DFT results

1. cubic titanium disulphide (No. 225), P = 4 GPa: GFN1-xTB (tight binding) volume 16.4 Å³ per atom [experimental value: TiS2 (C2/m) at ambient pressure: volume 39.12 Å³/atom (diffraction)]